First-principles data

Within PBEsol, CdI2-type RhTe2 (+2.4% biaxial strain in the (0001) plane, other dimensions held) is found to have a lowest zone-center optical phonon frequency (negative if imaginary) of 108.8 cm^-1.
Within PBEsol, Mn2FeNbO6 in R3 (remark: not the ground state) is found to have an average DOS within approximately ±0.2 eV of the Fermi level of 0.415 states/eV per atom, an electron spin polarization in an energy window around EF of -81.37 % and a max. atomic spin moment ms of 3.997 Bohr magnetons.
Within PBEsol, Ru3Si (ruthenium silicide) in Fm-3m, #225 is found to have a magnetic moment of 0.4 Bohr magnetons per atom.
Within PBE, TlTe (thallium telluride) in I4/mcm, #140 (+2% biaxial strain in the (100) plane) (remark: doubtful) is found to have an average DOS within approximately ±0.4 eV of the Fermi level of 0.286 states/eV per atom and a strain energy per atom of 3.727 meV per atom.
Within PET-MAD-S 1.6 (machine-learned potential), Hf5SiN8 in R-3m, #166 is found to have a lowest zone-center optical phonon frequency (negative if imaginary) of 57.34 cm^-1.
WC-type HfS was studied in PBE, where its incompressibility equals 154 GPa.
Within PET-OMat-S (machine-learned potential), TiTlAlAs2 (titanium thallium aluminum arsenide) in P-4m2, #115 is found to have an average volume per atom of 26 A^3/atom.
Experimentally, Co (Fm-3m) has a Debye temperature of 410 K (cubic). Experimentally, Co (P63/mmc) has a longitudinal speed of sound of 5.73 km/s (298 K) and a transverse speed of sound of 3.1 km/s (293 K). Within SevenNet-l3i5 (machine-learned potential), fcc Co is found to have a vL (polycrystal) of 4.528 km s⁻¹, a S-wave velocity of the polycrystalline material of 2.654 km s⁻¹ and a θD from elastic constants of 394.6 K.
Experiment gives unstrained Sr2MgWO6 (I4/m) a highest zone-centre phonon of 857 cm⁻¹ (powder, Raman). Within r2SCAN, double perovskite Sr2MgWO6 in I4/m, #87 (+2% biaxial strain in the (001) plane) (remark: without LO-TO splitting) is found to have a top zone-centre optical mode of 844 cm^-1.
Within r2SCAN, Cd5S2SeTe2 in R3m, #160 (-0.75% uniaxial strain along [0001]) is found to have a lattice parameter a of 4.391 angstrom, a lattice parameter c of 53.43 angstrom, a mass density of 5.362 g/cc, a mean distance to the closest neighbouring atom of 2.623 angstrom, a shortest Cd nearest-neighbour distance of 2.533 angstrom and a maximum distance from Cd to its first-shell neighbors of 2.827 angstrom.
Within PBEsol, an atomically thin sheet of TiSnSe2Te2 is found to have an E_f of -0.5 eV/atom.
Ba2ZrTiO6 in P4mm was studied in PBEsol, where its lowest zone-center optical phonon frequency (negative if imaginary) equals 86.93 cm^-1, its mean high-frequency relative permittivity equals 5.367, its isotropically averaged refractive index n(λ → ∞) equals 2.317 and its extraordinary minus ordinary refractive index equals -0.087.
InTaCl8 (indium tantalum chloride) in P2, #3 (+0.75% biaxial strain in the (010) plane) was studied in PBE+D3(BJ), where its theoretical Eg^dir equals 2.666 eV.
B2NP in P3m1, #156 was studied in MACE-MPA-0 (machine-learned potential), where its single-crystal elastic constant C44 equals 87.19 GPa.
Within PBE, quaternary Heusler MnCoNiSn in F-43m, #216 is found to have an average DOS within approximately ±0.2 eV of the Fermi level of 0.852 states/eV per atom, a Fermi-surface average of vF of 3.207 10⁵ m/s, an electron spin polarization in an energy window around EF of -45.72 % and a max. atomic spin moment ms of 3.366 Bohr magnetons.
Within PET-OMat-S (machine-learned potential), Ni2ZnSi (nickel zinc silicide) in Fm-3m, #225 (on the lattice of Ni2ZnGe) is found to have an incompressibility of 124 GPa.
K2PdC2 (potassium palladium carbide) in P-3m1, #164 (-0.75% biaxial strain in the (10-10) plane) was studied in r2SCAN, where its average volume per atom equals 24 A^3/atom.
Within PET-OMat-S (machine-learned potential), TaWCo6 in P-6m2 is found to have an average volume per atom of 12 A^3/atom.
Within WC, GeNiSi in F-43m, #216 (on the lattice of CoNiSi) is found to have an average DOS within approximately ±0.2 eV of the Fermi level of 0.284 states/eV per atom, a Fermi-surface average of vF of 7.200 10⁵ m/s and a max. atomic spin moment ms of 0.000 Bohr magnetons.
PbMnF5 in C2/c was studied in r2SCAN, where its max. atomic spin moment ms equals 3.750 Bohr magnetons.
AlBN2 in R3m, #160 (at 5 GPa) was studied in PBEsol (remark: without LO-TO splitting), where its top zone-centre optical mode equals 1039 cm^-1.
Within SevenNet-l3i5+D3(BJ) (machine-learned potential), W2S3Te in P3m1, #156 is found to have an average volume per atom of 19 A^3/atom.
Mn3PdCu2Al6 in P2/m (at 4.5 GPa) was studied in PBE, where its average DOS within approximately ±0.4 eV of the Fermi level equals 0.437 states/eV per atom, its electron spin polarization in an energy window around EF equals -22.42 % and its max. atomic spin moment ms equals 2.052 Bohr magnetons.
Within r²SCAN+D3(BJ), TaMo3S8 in P-6m2 (-1% biaxial strain in the (0001) plane) is found to have a lattice parameter a of 3.177 angstrom, a lattice parameter c of 24.66 angstrom, a mass density of 5.588 g/cc, a mean distance to the closest neighbouring atom of 2.409 angstrom, a shortest Ta nearest-neighbour distance of 2.433 angstrom and a maximum distance from Ta to its first-shell neighbors of 2.433 angstrom.